Computed values

At the PBEsol level, In2LiPd (Fm-3m) shows a mean atomic volume of 17.3 Å3/atom.
At the PBE level, GeSi3 (P-4m2) shows a mean atomic volume of 21.3 Å3/atom.
According to non-SCC DFTB (tight binding), cubic BN (P = 5 GPa) has a mean atomic volume of 6.2 Å3/atom. When BN (F-43m) at ambient pressure is measured, the volume is 5.91 Å³/atom (diffraction).
According to PBE, TiPd2 (I4/mmm) has a mean atomic volume of 15.6 Å3/atom.
At the PBEsol level, B2Co2La (I4/mmm) shows a mean atomic volume of 12.8 Å3/atom.
At the GFN1-xTB (tight binding) level, ordered Ga0.5Al0.5P (P-4m2) shows a mean atomic volume of 21.9 Å3/atom.
According to PBEsol, delafossite CuInO2 (R-3m) (P = 6 GPa) has a mean atomic volume of 13.0 Å3/atom. Experiment gives CuInO2 (R-3m) at ambient pressure a volume of 13.60 Å³/atom (diffraction).
At the MACE-MPA-0 (machine-learned potential) level, MoSiC2 (P-4m2) shows a mean atomic volume of 11.6 Å3/atom.
At the LDA level, HgPbF4 (P4/mmm) shows a mean atomic volume of 14.8 Å3/atom.
At the SevenNet-l3i5 (machine-learned potential) level, Co2MoRu (P4/mmm) shows a mean atomic volume of 12.5 Å3/atom.
According to PBE, AuLi3 (Fm-3m) (uniaxial strain ∥ [001]: +3%) has a mean atomic volume of 15.5 Å3/atom. When unstrained AuLi3 (Fm-3m) is measured, the volume is 15.64 Å³/atom (diffraction).
According to LDA, Ca3Cl3P perovskite has a mean atomic volume of 24.7 Å3/atom. When it is measured, the volume is 26.22 Å³/atom (diffraction).
According to LDA, NaYS2 (R-3m) (at 2 GPa) has a mean atomic volume of 20.5 Å3/atom. Measurements on NaYS2 (R-3m) at ambient pressure find a volume of 22.49 Å³/atom (302 K, diffraction).
According to r2SCAN, RhRu3 (P-6m2) has a mean atomic volume of 13.6 Å3/atom.
At the r2SCAN level, PdNiSi4 (P4/mmm) shows a mean atomic volume of 14.5 Å3/atom.
According to LDA, L12 AuCu3 (Pm-3m) has a mean atomic volume of 12.4 Å3/atom. As measured, AuCu3 (Pm-3m) has a volume of 13.08 Å³/atom (diffraction).